DFT results

Q: What does r2SCAN+U give for MgFeGaO4 (space group #74)?
A: The density is 4.78 g/cm³ and the energy above competing phases is 38 meV/atom.

Task: estimate the r2SCAN+rVV10 result for delta-potassium hexafluoroaluminate.
Answer: shear modulus 17 GPa and Young's modulus 45 GPa

Q: What does r2SCAN+rVV10 give for CaY2Te4 (space group #10)?
A: The calculated least direct gap is 0.88 eV.

Q: What does r2SCAN meta-GGA give for the (110) surface of Zr3Se4 (space group Cmmm) (remark: perhaps lowered by a distortion)?
A: The surface energy is 0.59 J/m2.

Q: What does r2SCAN+rVV10 give for RbScTe2 (space group R-3m)?
A: The volume is 33.6 Å³/atom.

Q: What does r2SCAN meta-GGA give for LuPaO4 (space group P4/mmm)?
A: The density is 10.38 g/cm³, the energy above competing phases is -126 meV/atom and the cohesive energy is 7.66 eV/atom.

Experiment gives Ba3In2O5Cl2 (I4/mmm) a volume of 18.64 Å³/atom (diffraction).
Q: What does r2SCAN meta-GGA give for Ba3In2O5Cl2 (space group #139)?
A: The volume is 18.9 Å³/atom.

Task: estimate the r2SCAN meta-GGA result for Pd2Se (space group #62).
Answer: bulk modulus 110 GPa

Q: What does r2SCAN meta-GGA give for a (131)-oriented surface of Mn2RuAl3 (space group #51)?
A: The surface energy is 1.83 J/m2.

Q: What does r2SCAN meta-GGA give for the (010) surface of BaIn4Se7 (space group Pmn21)?
A: The surface energy is 0.45 J/m2.

Task: estimate the r2SCAN meta-GGA result for a (311)-oriented surface of Sc2Ir (space group #227).
Answer: surface energy 1.60 J/m2

Q: What does r2SCAN meta-GGA give for Mn3Se2S4 (space group #156) (remark: the magnetic order is undecided)?
A: The largest atomic moment is 3.10 μB, the magnetisation is 0.57 T, the size of the spin polarisation at Fermi level is 94 % and the lead of parallel spins over the best other order is 1 meV per magnetic atom.

Q: What does r2SCAN+rVV10 give for a (10-10)-oriented surface of Zn3MnS4 (space group #156)?
A: The surface energy is 0.65 J/m2.

Q: What does r2SCAN+U give for a (100)-oriented surface of MgMo2O4 (space group #227)?
A: The ionization energy is 4.00 eV.

Q: What does HSE06 hybrid DFT give for Cs2TlAgF6 (space group Fm-3m)?
A: The calculated least direct gap is 2.28 eV.

Q: What does r2SCAN meta-GGA give for ZnBeTe2 (space group #122)?
A: The energy of formation is -0.51 eV/atom.